At the MACE-MPA-0 (machine-learned potential) level, CHfSnZr in P6_3mc shows an elastic constant C44 of 103.8 GPa, a Poisson's ratio (Hill average) of 0.254, a longitudinal speed of sound in a polycrystal of 5.582 km/s, a transverse speed of sound in a polycrystal of 3.207 km/s and an elastic Debye temperature of 407.0 K. At the DFT-HSE06 level, As2Ge2O in Cmc2_1 shows a calculated band gap of 1.50 eV. At the DFT-r2SCAN level, NbIrAgPt in Pmmm shows an energy of formation of -0.16 eV/atom. According to DFT-PBEsol, Al3BP3Sb in P3m1 (at 6 GPa) has a volume of 18.6 Å³/atom. At the HISS level, Ga2MgSrZn in I-4m2 (at 1 gigapascals) shows a volume of 21.8 Å³/atom. According to DFT-HSE06, CoCrPd2 in P4/mmm (remark: doubtful: it relaxed to a cell whose proportions differ from the given one's by over 8%; without LO-TO splitting) has a top optical phonon of 237 cm-1. At the DFT-PBEsol level, CGe3O8 in C2 shows a density of 3.257 g/cm³, a mean distance to the nearest neighbour of 1.603 Å, a lattice constant a of 7.134 Å, a lattice constant b of 11.54 Å, a lattice constant c of 4.730 Å and a β of the conventional cell of 110.4 °. At the rVV10 level, C2NV3 in Immm (remark: doubtful: it includes the strain energy of another functional's geometry) shows an energy of formation of -0.64 eV/atom. According to DFT-PBEsol, Hf3SnZn2 in P4/mmm has a calculated band gap of 0.00 eV. According to DFT-HSE06, CoNi2Ga3 in P4/mmm (at 8 GPa) has a calculated band gap of 0.00 eV. Experiment gives unstrained Mo (Im-3m) a volume of 15.57 Å³/atom (diffraction). At the PET-OMat-S (machine-learned potential) level, Mo in Im-3m (-1% uniaxial strain along [110]) shows a volume of 15.7 Å³/atom. According to DFT-r2SCAN, ordered TiPtSi0.75Ge0.25 in P-43m has a longitudinal speed of sound in a polycrystal of 5.493 km/s, a transverse speed of sound in a polycrystal of 2.856 km/s and an elastic Debye temperature of 369.9 K. At the TM level, MoPt3 in Pm-3m (lattice parameters set to CrPt3 values) shows a density of states within about 0.2 eV of the Fermi level of 0.976 states/eV per atom, a mean Fermi velocity of 3.420 10⁵ m/s, a spin polarisation near the Fermi level of 20.76 % and a largest spin moment on one atom of 1.298 μB. At the DFT-PBEsol level, N3Ta2V in Ima2 shows a lowest optical phonon at the zone centre (negative if imaginary) of 146.0 cm⁻¹, an electron-phonon coupling constant λ of 0.118 and an electrons' mean free path at 300 K of 23.35 nm. According to DFT-PBEsol, MgCd3TeS3 in Cm has a mean electron mass of 0.14 m_e. According to DFT-PBEsol, Sn3HfO8 in Immm has an energy of formation of -2.16 eV/atom. At the DFT-HSE06 level, AsLa2P4Sc3 in Imm2 shows a calculated band gap of 0.00 eV. At the DFT-r2SCAN level, Al2Cd3Se6 in R3 shows a static permittivity of 8.9. According to DFT-r2SCAN, CNbW2 in Cmcm has a volume of 13.4 Å³/atom. According to DFT-PBEsol, zinc zirconate in R-3 has an elastic constant C33 of 216.2 GPa, an elastic constant C44 of 27.36 GPa, a Poisson's ratio (Hill average) of 0.392, a longitudinal speed of sound in a polycrystal of 6.062 km/s, a transverse speed of sound in a polycrystal of 2.557 km/s and an elastic Debye temperature of 381.3 K. At the DFT-r2SCAN level, YIr4In in F-43m (on the lattice of YNi4In) shows a density of states within about 0.2 eV of the Fermi level of 0.700 states/eV per atom, a Drude plasma energy (mean over directions) of 4.044 eV and a resistivity times mean free path, ρλ (mean over directions) of 11.13 10⁻¹⁶ Ω m². Experimentally, unstrained RuAl (Pm-3m) has a resistivity of 14.3 μΩ cm (polycrystal, 300 K, van der Pauw). At the DFT-r2SCAN level, B2 ruthenium aluminide (uniaxially strained by -2.4% along [001]) shows a phonon-limited resistivity at 300 K of 6.6 μΩ cm. According to DFT-r2SCAN, ordered Ti0.5Zr0.5In0.5Ga0.5 in P4mm has a resistivity times mean free path, ρλ (in the basal plane) of 10.36 10⁻¹⁶ Ω m² and a resistivity times mean free path, ρλ (along c) of 36.90 10⁻¹⁶ Ω m². At the AM05 level, ordered Cs0.75Li0.25Br in Pm-3m shows an energy of formation of -1.84 eV/atom. At the r2SCAN+rVV10 level, Hf2S2Se4W in C2 shows a density of 7.572 g/cm³, a mean distance to the nearest neighbour of 2.519 Å, a lattice constant a of 6.173 Å, a lattice constant b of 10.65 Å, a lattice constant c of 6.145 Å and a β of the conventional cell of 90.11 °. At the LDA (VWN) level, GaNaSe2 in P-3m1 shows a hole mass (harmonic mean over directions) of 0.437 m_e. At the DFT-r2SCAN level, SbSc2Se in R-3m shows an energy of formation of -1.47 eV/atom. At the DFT-r2SCAN level, BaMg2N2 in P-3m1 shows a calculated smallest direct gap of 1.637 eV. At the DFT-r2SCAN level, anti-CdI2-type dititanium oxide (under +4.5% shear between [11-20] and [1-100]) shows a lowest optical phonon at the zone centre (negative if imaginary) of 159.2 cm⁻¹. According to DFT-r2SCAN, AgIn2Zn in P4mm (remark: doubtful) has a mean Fermi velocity of 11.19 10⁵ m/s. According to rev-vdW-DF2, AlMnRu2 in R-3m has a net moment of 0.00 μB/atom. At the HLE16 level, ordered Sc0.5Ga0.25Al0.25N in P4/mmm shows a hole mass (harmonic mean over directions) of 0.312 m_e.